First-principles data

Crystal, Symmetry, Case, Method, Remark, Mean atomic volume [Å³/atom], lab value
Hg5STe4, Imm2, +2% biaxial strain in the (010) plane, PBEsol, -, 33, -
UCo4Sn, "F-43m, #216", -, MACE-MPA-0 (machine-learned potential), -, 14, -
Rh4Ni3PtGe4, "P-43m, #215", at 6 GPa, r2SCAN+SOC, -, 14, -
Ge3SeTe2, "P3m1, #156", -, vdW-DF-C09, -, 26, -
ScMg5, "Cm, #8", at 1 GPa, HSE06, -, 23, -
ZrPt5Co2, "I4/mmm, #139", -, PBEsol, -, 15, -
SnMoS2Se2, "Pm, #6", at 4 GPa, r2SCAN+rVV10, -, 21, -
Ti2PtPdGa2, P-6m2, -, r2SCAN, -, 15, -
carbon diselenide, "P4_2/mnm, #136", "at 4 GPa, started as P42/mnm", r2SCAN+rVV10, -, 23, -
W2N3, P63/mmc, at 6 GPa, rVV10, -, 11, -
Nb5W4Co, "P4/mmm, #123", -1.5% biaxial strain in the (100) plane, SevenNet-0 (machine-learned potential), not the ground state, 16, -
C6H8N2O2, "P2_1/c, #14", at 1.5 GPa, HSE06+D3, -, 8, "C6H8N2O2 (P21/c) at ambient pressure: volume 9.31 Å³/atom (293 K, diffraction)"
cotunnite (lead chloride), -, -, PET-OMat-S (machine-learned potential), -, 28, volume 25.91 Å³/atom (diffraction)
C2HgN2Se2, "P2_1/c, #14", -1% uniaxial strain along [010], PET-OMAD-S+D3(BJ) (machine-learned potential), -, 19, -
Cd2HgS3, "Imm2, #44", -, PBEsol, -, 25, -
Mg2PdAl, "P4/mmm, #123", -, MACE-MPA-0 (machine-learned potential), -, 17, -